Computed values

## Sr2SbH2 (space group I4/mmm, #139)
PBEsol results
E_form: -0.8 eV/atom

## Ca2BiCl (space group R-3m)
r²SCAN+rVV10 results
E_form: -1.6 eV/atom

## CdK4P2 (space group R-3m, #166)
r²SCAN+rVV10 results
E_form: -0.5 eV/atom

## half-Heusler RhZrSb
HSE06+D3 results
E_form: -1.3 eV/atom

## NiHg (space group Pm-3m)
r2SCAN results
E_form: 0.2 eV/atom

## rock-salt SnSb
r²SCAN+rVV10 results
E_form: 0.0 eV/atom

## InKO2 (space group R-3m, #166)
HSE06 results
E_form: -1.6 eV/atom

## MgAl3 (space group Pm-3m)
r2SCAN results
E_form: 0.0 eV/atom

## CeLaSi2 (space group Pmc2_1, #26)
r2SCAN results
E_form: -0.8 eV/atom

## SnTi2C MAX phase
r2SCAN results
E_form: -0.8 eV/atom

## Pt9Sc5Si7 (space group P-6, #174)
r2SCAN results
E_form: -1.2 eV/atom

## BeCd3Te4 (space group P-43m, #215)
r²SCAN+rVV10 results
E_form: -0.5 eV/atom

## AlCeSi2 (space group P-3m1, #164)
r2SCAN results
E_form: -0.5 eV/atom

## double perovskite LuNaCs2Cl6
PBEsol results
E_form: -2.2 eV/atom
measured: formation enthalpy = -2390 kJ/mol, or -2.48 eV/atom (ideal cryolite (elpasolite), cubic, single crystal, 298 K, solution calorimetry with thermochemical cycle)

## MgKAs (space group P6_3/mmc, #194)
r²SCAN+rVV10 results
E_form: -0.7 eV/atom

## BaLiAs (space group P-6m2, #187)
r2SCAN results
E_form: -1.1 eV/atom